DFT results

crystal  space group  system  method  remark  result  experimental value
Ag1 Lu2 Pd1  P4/mmm  uniaxial [110] strain of +0.5%  WC  doubtful  density of electronic states g(E) within roughly 0.2 eV on either side of the Fermi level 0.570 states/eV per atom; Fermi velocity averaged over the Fermi surface 6.546 10⁵ m/s  -
N4 Zr3  R-3m  +1.6% biaxial strain in (0001), no Poisson relaxation  LDA  -  strain energy 11.16 meV per atom; average in-plane normal stress (+ tensile, − compressive) 9.078 GPa  -
As4 Rh4 S1 Te3  Cm  -  r2SCAN+D3(BJ)-ATM  -  volume per atom 19.5 Å³ per atom  -
S6 Sn2 Zr1  R-3  keeping the ZrSn2Se6 lattice  HSE06+D3(BJ)  without LO-TO splitting  highest-frequency Γ mode without LO–TO splitting 317 cm⁻¹  -
Au1 La1 Sn1  P6_3mc  biaxially strained by +2% in the (0001) plane  PBEsol  -  strain energy 9.500 meV per atom; average in-plane normal stress (+ tensile, − compressive) 2.982 GPa  -
fluorite-type CoSi2  Fm-3m  -  RPA@r2SCAN  -  formation energy from the elements -0.30 eV/atom  formation enthalpy -24.6 kcal/mol (298 K)
MgCd3S2Se2  R3m  +1% biaxial strain in the (0001) plane  PET-OMat-S (machine-learned potential)  -  volume per atom 21.8 Å³ per atom  -
BaRh2Cu3  P6/mmm  -  SevenNet-0 (machine-learned potential)  -  elastic constant C44 58.62 GPa; νH 0.313; polycrystalline longitudinal sound velocity 4.248 km s⁻¹; transverse elastic wave velocity in the polycrystal 2.217 km s⁻¹; ΘD (elastic) 284.2 K  -
Ga1 In4 P2 Sb3  R3m  biaxially strained by -1% in the (0001) plane  SevenNet-l3i5+D3(BJ) (machine-learned potential)  without LO-TO splitting  highest-frequency Γ mode without LO–TO splitting 361 cm⁻¹  -
HfSn2SiO8  Cmm2  -  LDA  doubtful: it includes the strain energy of another functional's geometry  formation energy from the elements -2.68 eV/atom  -
Hg5 Mg1 S1 Se5  Cm  -  r2SCAN  -  formation energy from the elements -0.39 eV/atom  -
CsAgCl2  P4/nmm  -  HSE06  -  calculated energy gap 3.60 eV  CsAgCl2 (Cmcm): optical gap 4.38 eV (powder, indirect, microcrystals grown with NaCl additive (Na/Ag = 0.5), Tauc plot)
TaRuCoZn  F-43m  -  PBEsol  without LO-TO splitting  highest-frequency Γ mode without LO–TO splitting 237 cm⁻¹  -
VSi2  Fm-3m  -  HSE06  doubtful: it includes the strain energy of another functional's geometry  energy difference ΔE with respect to the P6422 phase 804.0 meV per atom  -
I2 Se2 Ti1  C2/m  -  r2SCAN+D3(BJ)-ATM  -  volume per atom 30.5 Å³ per atom  -
La1 Mn2 Si2  I4/mmm  -  vdW-DF-cx  -  volume per atom 16.7 Å³ per atom  volume 18.03 Å³/atom (diffraction)
Al2 As2 Ga2 P1 Sb1  P1  -  HSE06  -  formation energy from the elements -0.46 eV/atom  -
Cs2Ag2HfSe3S  P1  -  rev-vdW-DF2  -  volume per atom 31.2 Å³ per atom  -
zinc blende GaN  F-43m  -  PBEsol+D3(BJ)  -  volume per atom 11.2 Å³ per atom  GaN (P63mc): volume 11.52 Å³/atom (diffraction)
MnGaSi  I4/mmm  +2% biaxial strain in the (001) plane  r2SCAN  -  volume per atom 13.6 Å³ per atom  -
BaSb2O6  C2/m  -  r2SCAN+D3(BJ)  -  electron effective mass 0.45 m_e  -
V2Ni2PtPd  Pmm2  -  r2SCAN  -  average bond length from Ni to its 12 closest atoms 2.619 angstrom  -
Ge4 Si1 Sn3  Cm  uniaxial [001] strain of +3%  PBEsol  -  calculated energy gap 0.00 eV  -
Ge2 Ir1 Pd1  Pmc2_1  -  r2SCAN+rVV10  -  formation energy from the elements -0.42 eV/atom  -
Al1 Au1 Hf1  P6_3/mmc  -  r2SCAN  -  volume per atom 17.8 Å³ per atom  -
N4 Sn1 Y2 Zn1  Pm  -  HSE06  -  calculated energy gap 1.17 eV  -
Cs2RuO2Cl4  I4/mmm  -  GW (G₀W₀@r2SCAN)  -  calculated energy gap 4.34 eV  -
Au1 In1 O2  P6_3/mmc  -  LDA  -  calculated energy gap 0.00 eV  -
Ge1 Hf2 Si1  Pmn2_1  -  r2SCAN  -  volumetric mass density 10.85 g/cm^3; avg. NN distance rNN 2.621 angstrom; length of lattice vector a 3.830 angstrom; b lattice parameter 6.930 angstrom; lattice constant c 5.279 angstrom; average bond length from Si to its 9 closest atoms 2.720 angstrom  -
Ag5 Au1 Ti2  Cmmm  -  SevenNet-l3i5 (machine-learned potential)  -  ΘD (elastic) 241.9 K  -
As2 Cu1 La1  R-3m  keeping the LaIrAs2 lattice  LDA  -  density of electronic states g(E) within roughly 0.2 eV on either side of the Fermi level 0.896 states/eV per atom; Fermi velocity averaged over the Fermi surface 4.570 10⁵ m/s  -
Ga1 Na1 O4 Sn1  I-4  -  LDA  -  calculated energy gap 2.31 eV  -